Simulation summary

* PdTe2 (space group P-3m1): DFT (PBEsol) atomic volume 23.9 Å3/atom [measured: volume 23.90 Å³/atom (113 K, diffraction)]
* Al<sub>2</sub>Ga<sub>3</sub>InP<sub>6</sub> (space group P3m1, no. 156): TPSS atomic volume 21.5 Å3/atom
* Sc4InN5 (space group C2/m), +2% biaxial strain in the (001) plane, other dimensions held: r2SCAN meta-GGA (remark: doubtful) strain energy E<sub>s</sub> 13.31 meV/atom
* InAlAsP (space group R3m): DFT-LDA (remark: without LO-TO splitting) ω<sub>max</sub>(Γ) 385 cm⁻¹
* Ni<sub>3</sub>VN (space group Pm-3m, no. 221): revPBE DOS within ~0.2 eV of E<sub>F</sub> 1.101 states/eV per atom, spin polarisation near the Fermi level 16.92 %, largest on-site spin moment 2.139 μ_B
* w-indium mononitride, +1.5% uniaxial strain along [1-100]: r2SCAN meta-GGA frequency of the lowest Γ-point optical mode (negative values denote imaginary frequencies) 86.78 cm⁻¹
* SnHf<sub>3</sub>O<sub>8</sub> (space group Fmm2, no. 42): SevenNet-0 (machine-learned potential) atomic volume 11.5 Å3/atom
* cubic trilithium bismuthide (space group Fm-3m, no. 225), -0.75% uniaxial strain along [111]: DFT (PBEsol) calculated minimum direct band gap 1.120 eV